compound	space group	system	functional	volume per atom [Å³ per atom]	observed
hexagonal Zr3N	P6_322	-	PBEsol	17.7	-
hexagonal Ni3RuSiGe	P-6m2	-	PBEsol	11.8	-
trigonal Zn5PbS4Se2	P3m1	-	BEEF-vdW	23.7	-
cubic AlCd7	Fm-3m	-	r²SCAN	21.2	-
rhombohedral Lu2TeS	R-3m	-	HSEsol+SOC	22.5	-
PdNi2Si2	I4/mmm	at 6 GPa	PBEsol	12.4	-
orthorhombic AlGa3Nb4	Pmm2	-	r²SCAN+SOC	16.5	-
Ag5Pd3Al	Imm2	-1.2% biaxial strain in the (010) plane	r²SCAN	16.0	-
tetragonal AlScMgTe4	I-4	uniaxially strained by -1% along [110]	HSE06	34.6	-
Zr3Se2Te4	P-3m1	-1.5% biaxial strain in the (0001) plane	rVV10	28.9	-
CaYCo	Cmcm	spins alternating (001) planes	PBEsol	25.8	-
baddeleyite-type TaNO	-	pressurized to 5 GPa	SevenNet-0 (machine-learned potential)	10.7	TaNO (P21/c) at ambient pressure: volume 10.76 Å³/atom (diffraction)
tetragonal W5Ti4Al	P4/mmm	-	r²SCAN	15.7	-
tetragonal Cd5ZrSc4	P4/mmm	-	PET-OMAD-S (machine-learned potential)	21.1	-
RuCoNiAl3	P3m1	-	r²SCAN	12.1	-
orthorhombic Al5Cr2V2	Immm	(001) biaxial strain, ε = -1%	rVV10	13.9	-